Q: What does DFT-r2SCAN give for LaAuO3 in Ama2?
A: The V/N is 15.1 A^3/atom.
Experimentally, LaAuO3 (Pbcm) has a volume of 15.02 Å³/atom (diffraction).

Q: What does DFT-r2SCAN give for ZnCdS2 in P-4m2?
A: The maximum phonon frequency at Γ (simulation cell) is 308.2 1/cm and the energy relative to the composition-weighted average of ZnS and CdS in their F-43m forms is 18.23 meV/atom.

Task: estimate the r2SCAN+rVV10 result for Zr2Pt2GaBi in I-42d.
Answer: E_f -0.98 eV/atom

Q: What does DFT (LDA) give for SrZn2GaSi in I4mm?
A: The V/N is 18.2 A^3/atom.

Q: What does mBJ give for MgS in P4_2/mnm (-2% (110) biaxial strain)?
A: The theoretical band gap Eg is 5.16 eV.

Task: estimate the r2SCAN+D3(BJ)-ATM result for Zr5Nb3 in P4/mmm.
Answer: mean density of states in a window of roughly ±0.2 eV centred on EF 1.681 states/eV per atom

Q: What does SCAN give for beta-PdCu (pressure: 16 GPa)?
A: The V/N is 12.2 A^3/atom.
Measurements on PdCu (Pm-3m) at ambient pressure find a volume of 13.34 Å³/atom (diffraction).

Q: What does TASK give for KNaRb2Se2 in P4mm?
A: The optical transition energy (median) is 8.094 eV.

Q: What does DFT-PBEsol give for Ti2CuAl5 in P4/mmm?
A: The E_f is -0.26 eV/atom.

Q: What does PET-OMat-S (machine-learned potential) give for MoIr5 in Cmmm?
A: The lowest zone-center optical phonon frequency (negative if imaginary) is 96.28 1/cm.

Q: What does DFT-r2SCAN give for Rb4ZnSb2 in R-3m?
A: The directionally averaged lattice thermal conductivity κL at 300 K is 0.697 W/mK, the lattice thermal conductivity perpendicular to the c axis at 300 K is 0.762 W/mK, the κL,c(300 K) is 0.568 W/mK and the average κL at 300 K (isotopically pure) is 0.699 W/mK.

Q: What does MACE-MPA-0 (machine-learned potential) give for CuInGeO4 in I-4?
A: The E_f is -1.39 eV/atom.

Q: What does DFT-r2SCAN give for Ti3Cu4Sn2 in P-62m?
A: The mean density of states in a window of roughly ±0.2 eV centred on EF is 0.537 states/eV per atom.

Task: estimate the BEEF-vdW result for SbNO in Cc (+1% (001) biaxial strain).
Answer: V/N 21.0 A^3/atom

Task: estimate the DFT (LDA) result for Sc3AsS2Se4 in Cm.
Answer: E_f -1.47 eV/atom

Q: What does DFT-r2SCAN give for Cd4Zn2STe5 in P3m1?
A: The lowest zone-center optical phonon frequency (negative if imaginary) is 19.48 1/cm.

Q: What does SevenNet-0 (machine-learned potential) give for Tl2PbCl4 in C2/m (remark: doubtful: it relaxed to a cell whose proportions differ from the given one's by over 8%)?
A: The V/N is 34.7 A^3/atom.

Q: What does r2SCAN+D3(BJ)-ATM give for wurtzite-kesterite Ag2ZnSnS4 (remark: doubtful)?
A: The mean high-frequency relative permittivity is 6.554 and the n_avg (long-wavelength limit, mean over directions) is 2.560.

Task: estimate the SCAN result for Pd2In3 in P-3m1 (-0.8% (0001) biaxial strain).
Answer: mean density of states in a window of roughly ±0.2 eV centred on EF 0.261 states/eV per atom

Q: What does DFT-HSE06 give for HfAuCu in P4/nmm?
A: The E_f is -0.31 eV/atom.

Task: estimate the DFT-r2SCAN result for InGa3SbAs3 in Amm2.
Answer: lowest zone-center optical phonon frequency (negative if imaginary) 48.39 1/cm

Task: estimate the DFT-HSE06 result for ScZr2MgN in P4/mmm (+1.6% (001) biaxial strain).
Answer: mean density of states in a window of roughly ±0.2 eV centred on EF 0.371 states/eV per atom, E_strained − E_unstrained 8.322 meV/atom and mean biaxial stress (tension positive) 4.367 GPa

Q: What does DFT-r2SCAN give for MnAu5 in P-62m (at 6 GPa)?
A: The net magnetization is 0.74 μB per atom.

Q: What does DFT (LDA) give for Na2IrNi in R3m?
A: The mean density of states in a window of roughly ±0.2 eV centred on EF is 0.987 states/eV per atom, the average band velocity magnitude at EF is 1.752 10⁵ m/s, the degree of spin polarisation around EF is -55.42 % and the maximum site-projected spin moment is 0.521 Bohr magnetons.